formula  symmetry  system  functional  remark  computed band gap [eV]  experimental value
GeO4Si  Cmmm  (100) facet, slab thickness = 6.1 Å  DFT (PBE)  -  2.96  -
CoNiRu  Imm2  (010) surface, 8.8 Å film  DFT-LDA  -  0.00  -
BaH2  Pnma  -  r2SCAN meta-GGA  -  3.15  -
ZrO2  P42/nmc  (100) surface, 3.6 Å film  r2SCAN meta-GGA  -  4.10  bulk ZrO2 (tetragonal, P42/nmc): band gap 5.8 eV
CdMgO2  P4/mmm  -  HSE06@PBE  -  1.74  -
Sb3GaSeS3Te2  -  sheet  DFT (PBEsol)  -  0.32  -
Ga2AlPAs2  Imm2  (010) surface, 11.9 Å film  HSE06@PBE  -  1.57  -
thorium digermanide  Cmmm  (100) facet, slab thickness = 6.0 Å  r2SCAN meta-GGA  -  0.00  -
GeNa4O8SnZn2  P-1  -  DFT (PBE)  -  1.65  -
In5As3Sb2  I-4m2  (100) surface, 8.9 Å film  DFT-LDA  -  0.55  InAs0.6Sb0.4 (random alloy without CuPt ordering, F-43m): band gap 0.12 eV (film, 13 K, photoluminescence)
rock-salt PbTe  Fm-3m  (001) surface, 12.9 Å film  HSE06 hybrid DFT  doubtful: the k-points may have missed a band edge, or a crossing of bands  1.62  bulk PbTe (rock salt, Fm-3m): band gap 0.32 eV (300 K)
Ge2N8Si3Sn  Pm  -  HSE06@PBE  -  3.90  -
Cs2SnI6  Fm-3m  -  HSE06@PBE  -  0.96  -
MoS4Se4W3  Pm  -  HSEsol  -  1.28  -
GaInN2  Pmc2_1  (010) facet, slab thickness = 17.5 Å  DFT (PBEsol)  -  0.48  In0.5Ga0.5N (alloy, wurtzite, P63mc): band gap 1.75 eV (film, 295 K, optical absorption)
PtNiS2  R3m  -  rev-vdW-DF2  -  0.00  -
phenacite-type trigermanium tetranitride  -  -  PBE0@PBE  -  4.61  -
baddeleyite-type titanium(IV) oxide  -  -  DFT (PBEsol)  -  2.25  TiO2 (anatase, I41/amd): band gap 3.2 eV
CuPt-ordered Ga2PAs  R3m  (11-20) surface, 8.0 Å film  GLLB-SC  -  2.16  bulk Ga2PAs (alloy, F-43m): band gap 2.0 eV (300 K)
BiCl4O4Y3  -  sheet  DFT (PBE)  -  3.79  -
S8Sn2TiZr  C2/m  -  HSEsol  -  0.83  -
CdMg2O4Zn  R-3m  (11-20) facet, slab thickness = 7.7 Å  PBE+D3(BJ)  -  0.46  -
2H-SSeW  -  sheet, 2-layer slab  GLLB-SC  -  1.49  SSeW (P3m1): optical gap 1.9 eV (film, 1 layer, 0 K, photoluminescence)
1T-hafnium(IV) sulfide  P-3m1  sheet, 5-layer slab  DFT-LDA  -  0.78  HfS2 (P-3m1): band gap 1.96 eV (n-type)
hcp metallic silver  P6_3/mmc  (0001) facet, slab thickness = 4.8 Å  DFT (PBE)  -  0.00  bulk Ag (Fm-3m): band gap 0 eV (a metal, no gap)
clinopyroxene magnesium metagermanate  -  (001) facet, slab thickness = 5.1 Å  HSE06@PBE  -  4.59  bulk MgGeO3 (Pbca): optical gap 5.68 eV (polycrystal, 295 K, diffuse reflectance)
orthorhombic chromous iodide  -  sheet, 2-layer slab  DFT-LDA  doubtful  0.00  -
CuLiS  P6_3/mmc  (11-20) facet, slab thickness = 5.8 Å  revPBE+D3(BJ)  -  2.04  CuLiS (phase not stated): optical gap 2.0 eV (assuming indirect transition, sputtered film, optical transmission and reflection)
Au2Cu3  C2/m  (001) surface, 11.1 Å film  PW91  -  0.00  -
thallium gallium selenide  I4/mcm  -  DFT (PBEsol)  -  0.25  TlGaSe2 (C2/c): band gap 1.93 eV
AlAs2Ga2N  Imm2  (010) facet, slab thickness = 7.7 Å  HSE06 hybrid DFT  -  0.90  -
SnSSe  P2/m  -  r2SCAN+D3(BJ)  -  1.01  SnSSe (alloy, P-3m1): band gap 1.59 eV (nanostructure, diffuse reflectance)